Simulation summary

## LuPd₂Sn (Fm3̄m)
DFT (LDA) results
cell volume per atom: 17.7 Å^3/atom
experimental value: volume 18.34 Å³/atom (diffraction)

## Sc₂Se₂Te (Immm)
vdW-DF3-opt2 results
cell volume per atom: 26.3 Å^3/atom

## LaInSe₂ (Amm2)
DFT (LDA) results
cell volume per atom: 24.8 Å^3/atom

## In3Ga2As2P3 (R3m)
hybrid DFT (HSE06) results
cell volume per atom: 24.6 Å^3/atom

## LaMgSi (I4₁md)
DFT-PBEsol results
cell volume per atom: 24.7 Å^3/atom

## SrVNO₂ (P4mm)
DFT (r2SCAN) results
cell volume per atom: 12.5 Å^3/atom

## Co2SnGe2 (P-3m1)
DFT (r2SCAN) results
cell volume per atom: 15.2 Å^3/atom

## NaBO2 (Cmc21), -1.5% uniaxial strain along [010]
vdW-DF3-opt2 results
cell volume per atom: 13.0 Å^3/atom
experimental value: unstrained NaBO2 (R-3c): volume 11.08 Å³/atom (diffraction)

## rock-salt gallium nitride, +3% equibiaxial strain in (110)
HISS results
cell volume per atom: 9.6 Å^3/atom
experimental value: unstrained GaN (P63mc): volume 11.52 Å³/atom (diffraction)

## NiPdAg2O4 (P2/m), +1% biaxial strain in the (001) plane
DFT (r2SCAN) results
cell volume per atom: 12.7 Å^3/atom

## Li₃Sc₃Ag₃Al₂Ga (Imm2)
Hartree-Fock+SOC results
cell volume per atom: 18.5 Å^3/atom

## TiHfCAs (P63mc)
PET-MAD-S 1.6 (machine-learned potential) results
cell volume per atom: 14.5 Å^3/atom

## TiAgAl₅ (P4/mmm)
mBEEF results
cell volume per atom: 16.7 Å^3/atom

## AgCoSe₂ (I4̄2d)
MACE-MPA-0 (machine-learned potential) results
cell volume per atom: 22.8 Å^3/atom

## Sr3Sc4O9 (R-3m)
DFT (r2SCAN) results
cell volume per atom: 13.8 Å^3/atom

## GaAl₄N₅ (R3m)
PET-OMAD-S+D3(BJ) (machine-learned potential) results
cell volume per atom: 10.5 Å^3/atom

## TaRuNiCu (Pmmm), -2.4% equibiaxial strain in (001)
DFT-PBEsol results
cell volume per atom: 12.7 Å^3/atom

## Al₂Sn₂SeS₃ (Fmm2)
MACE-MPA-0 (machine-learned potential) results
cell volume per atom: 24.6 Å^3/atom

## ScCu2Zn (Fm-3m)
r2SCAN+D3(BJ)-ATM+SOC results
cell volume per atom: 14.2 Å^3/atom

## aluminum niobate (I4̄m2), I4̄m2 before relaxation
MACE-MPA-0 (machine-learned potential) results
cell volume per atom: 12.0 Å^3/atom

## MoF₂Cl₂ (P2/c), external pressure of 4.5 GPa
vdW-DF2 results
cell volume per atom: 18.4 Å^3/atom

## LiCuS (F4̄3m)
PET-OMat-S (machine-learned potential) results
cell volume per atom: 14.2 Å^3/atom

## Sr₂Br₃Cl (P4̄m2)
DFT (LDA) results
cell volume per atom: 29.9 Å^3/atom

## CsNaHgS₂ (I4̄m2)
DFT (r2SCAN) results
cell volume per atom: 28.1 Å^3/atom